Computed values

| Crystal | Space group | System | Functional | Remark | Incompressibility [GPa] | expt. |
|---|---|---|---|---|---|---|
| CuFePb | No. 129 | - | PET-OMat-S (machine-learned potential) | - | 72 | - |
| NbCd3 | No. 221 | - | MACE-MPA-0 (machine-learned potential) | - | 103 | - |
| C16H22Br6F2N2Sn | No. 2 | - | HSE06+D3(BJ) | doubtful: the cell isn't fully relaxed | 10 | - |
| BaPt | No. 194 | - | WC | - | 67 | - |
| Al6As5Sb | No. 156 | - | PBEsol | - | 68 | - |
| TiAg | No. 221 | - | r2SCAN | - | 116 | - |
| MgCdSe2 | No. 115 | - | SevenNet-0 (machine-learned potential) | - | 45 | - |
| Ti4C3Pb | No. 166 | - | PET-OMAD-S (machine-learned potential) | - | 158 | - |
| Ca3YNP2 | Immm | - | PBEsol | - | 73 | - |
| MnFeRhGe | No. 216 | - | MACE-MPA-0 (machine-learned potential) | - | 186 | - |
| BiCuO2 | R-3m | - | HSE06 | - | 109 | - |
| CoNiAgCu | No. 25 | - | EAM (force field) | - | 128 | - |
| Sr2TeBr2 | No. 166 | - | r2SCAN+D3(BJ) | - | 19 | - |
| MgIn2SnN4 | I-42m | - | PET-OMat-S (machine-learned potential) | - | 118 | - |
| NiAs-type CrS | - | on the lattice of TiS | SevenNet-0 (machine-learned potential) | - | 7 | - |
| Zr6AuBi2 | No. 189 | - | PBEsol | - | 118 | - |
| Fe2Au6Ag | No. 12 | - | MACE-MPA-0 (machine-learned potential) | - | 125 | - |
| Ta2FeCu | No. 123 | - | r2SCAN | - | 208 | - |
| MgB2Se4 | I4/m | - | PBEsol | - | 35 | - |
| HfNb4 | No. 12 | - | HSEsol | - | 167 | - |
| HfSi3C4 | Amm2 | - | GFN1-xTB (tight binding) | - | 167 | - |
| NiCu3O6 | No. 65 | - | CHGNet 0.3.0 (machine-learned potential) | - | 142 | - |
| cubic ReO3 | - | - | PBEsol | - | 259 | bulk modulus 211 GPa (from measured elastic constants) |
| Sr2Mo2NO5 | P4/mmm | - | MACE-MPA-0 (machine-learned potential) | - | 147 | - |
| V2WNb2 | R-3m | - | r2SCAN | - | 204 | - |
| ScHfNi4Al2 | P-6m2 | - | HSEsol | - | 153 | - |
| Ba2HfOS3 | Immm | - | SevenNet-0+D3(BJ) (machine-learned potential) | - | 76 | - |
| Nb7Ni | No. 166 | - | PBEsol | - | 185 | - |
| AgTaNbSb3 | I212121 | - | PET-OMat-S (machine-learned potential) | - | 112 | - |
| YS | No. 225 | on the lattice of LaS | HSE06 | - | 40 | YS (Fm-3m): bulk modulus 93 GPa (powder, high-pressure energy-dispersive XRD) |
| Ta11Mo | No. 71 | - | PBEsol | - | 212 | - |
| Hf2ZrN | No. 65 | - | PET-MAD-S 1.6 (machine-learned potential) | - | 124 | - |